Calculated properties

| Formula | Symmetry | System | Method | Remark | Result | experimental value |
|---|---|---|---|---|---|---|
| FeCoPtNi | Pmmm, no. 47 | -1.2% biaxial strain in the (010) plane | EAM (force field) | - | energy relative to the unstrained cell 1.449 meV/atom; mean in-plane stress, positive in tension -1.716 GPa | - |
| ordered GaP₀.₅As₀.₅ | P-4m2, no. 115 | - | PBEsol | - | density 4.773 g/cm³; mean distance to the nearest neighbour 2.395 Å; lattice constant a 3.924 Å; lattice constant c 11.09 Å; mean distance from the Ga site to its 4 nearest neighbours 2.402 Å | - |
| Co2PdFe | P21/m | -0.75% biaxial strain in the (001) plane | PBEsol | - | density of states within about 0.2 eV of the Fermi level 1.074 states/eV per atom; spin polarisation near the Fermi level -70.30 %; largest spin moment on one atom 2.579 μB; energy relative to the unstrained cell 0.520 meV/atom; mean in-plane stress, positive in tension -0.970 GPa | - |
| EuB₄O₇ | Pmn2₁, no. 31 | - | PBE+U | - | lattice constant a 10.85 Å; lattice constant b 4.476 Å; lattice constant c 4.284 Å | a = 10.731 Å (powder XRD, on the paper's own axes) |
| Sr₂PH | P3m1, no. 156 | - | PET-OMat-S (machine-learned potential) | - | bulk modulus 25 GPa | - |
| Sr₂RuSnO₆ | I4/m, no. 87 | - | SevenNet-l3i5 (machine-learned potential) | not the ground state; without LO-TO splitting | top optical phonon 705 cm⁻¹ | - |
| SiO₂ | Cc, no. 9 | at 6 GPa | PBEsol | - | mean electron mass 0.50 electron masses | SiO2 (amorphous): electron mass 0.5 m_e (film, tunnelling effective mass, thermally grown thin oxide, Fowler-Nordheim tunnelling) |
| Ir₂GaSn | P-6m2, no. 187 | - | PBE | doubtful | density of states within about 0.2 eV of the Fermi level 0.380 states/eV per atom | - |
| TiO₂ | Fd-3m, no. 227 | at 4.5 GPa | PBE | - | mean electron mass 0.92 electron masses | TiO2 (anatase, I41/amd) at ambient pressure: electron mass 1 m_e (smallest effective mass, slightly oxygen-deficient) |
| Ti2ZrCN2 | P3m1 | - | PBEsol | - | volume 10.4 Å³ per atom | - |
| L10 NiFe | P4/mmm | +1.5% uniaxial strain along [001] | LDA | - | net moment 1.58 μB per atom | unstrained Fe0.5Ni0.5 (alloy, Fm-3m): saturation moment per atom 1.69 μB (experimental value quoted from Swartzendruber et al.) |
| Mg6CdSn | P4/mmm | - | LDA | doubtful: the cell isn't fully relaxed | volume 21.5 Å³ per atom | - |
| In2Sb2STe5 | - | sheet | r2SCAN+D3(BJ) | doubtful | electron affinity 4.81 eV | - |
| AgCuAl₂ | Cm, no. 8 | +1.6% uniaxial strain along [001] | r2SCAN | - | calculated band gap 0.00 eV | - |
| wurtzite BAs | P63mc | +1.2% biaxial strain in the (0001) plane | PBEsol | - | volume 13.9 Å³ per atom | unstrained BAs (F-43m): volume 13.63 Å³/atom (diffraction) |
| Nb₂O₅ | Cmmm, no. 65 | - | PBE | doubtful | mean electron mass 0.37 electron masses | Nb2O5 (α): electron mass 4 m_e (oxygen-deficient, n-type, Seebeck effect) |
| Rb₂PtCl₄ | P4/mmm, no. 123 | - | PET-OMAD-S (machine-learned potential) | - | bulk modulus 12 GPa | - |
| Hg₃SnS₂Te₂ | P4/mmm, no. 123 | - | r2SCAN | - | volume 25.8 Å³ per atom | - |
| Fe3SO6 | R3 | at 10 GPa | PBEsol | - | volume 10.1 Å³ per atom | - |
| GaAlP2 | P-4m2 | at 3 GPa | PET-MAD-S 1.6 (machine-learned potential) | - | volume 19.7 Å³ per atom | - |
| PbTiN₂ | R-3m, no. 166 | at 8 GPa | PBE | - | density of states within about 0.2 eV of the Fermi level 0.144 states/eV per atom | - |
| La2Ni2Ga3Al | Amm2 | - | PBE | - | energy of formation -0.58 eV per atom | - |
| ordered Ta₀.₅Nb₀.₅C | C2/m, no. 12 | on the lattice of TaWC2 | LAK | - | density of states within about 0.4 eV of the Fermi level 0.312 states/eV per atom | - |
| Ta₃MoO₆ | R3, no. 146 | +0.5% uniaxial strain along [0001] | PBEsol | - | mean transverse strain -0.190 % | - |
| BaAl₄ | I4/mmm, no. 139 | - | PBEsol | - | volume 23.0 Å³ per atom | - |
| PbGeMo₂Te₆ | R3, no. 146 | +3% biaxial strain in the (0001) plane | LDA (VWN) | - | net moment 0.38 μB per atom | - |
| TaW2Mo2C5 | P-6m2 | P-6m2 order with 7% unlike pairs | PBEsol | - | energy of formation -0.24 eV per atom | - |
| A15 Mo₃Pt | - | - | r2SCAN | doubtful: it includes the strain energy of another functional's geometry | energy of formation -0.10 eV per atom | - |
| ordered Hf₀.₂₅Zr₀.₅Ti₀.₂₅O₂ | Pm, no. 6 | -3% biaxial strain in the (001) plane | r2SCAN | - | calculated smallest direct gap 4.307 eV | - |
| SnBr4 | P21/c | - | GLLB-SC | - | calculated band gap 4.50 eV | - |
| GaAl5As6 | Pmm2 | -3% biaxial strain in the (001) plane | PBE+D3(BJ) | - | calculated band gap 1.22 eV | - |
| TiPtS2Se2 | C2/m | on the lattice of SnPtS2Se2 | PBE+D3(BJ) | - | mean distance to the nearest neighbour 2.481 Å; mean distance from the Ti site to its 6 nearest neighbours 2.531 Å | - |